Computed values

Compound  Symmetry  Case  Method  Remark  Cell volume per atom [Å³ per atom]  measured
monoclinic LiC2S2  C2/m  -  MACE-MPA-0 (machine-learned potential)  doubtful: it relaxed to a cell whose proportions differ from the given one's by over 8%  19.7  -
cubic Cu3SbS4  P-43m  P-43m order  r2SCAN meta-GGA  -  19.4  Cu3SbS4 (I-42m): volume 19.55 Å³/atom (diffraction)
Ba2ZnWO6  Fm-3m  -  r2SCAN+rVV10  -  13.3  volume 13.37 Å³/atom (diffraction)
rhombohedral Ag4BaAs2  R-3m  -  GGA-PBEsol  -  21.3  -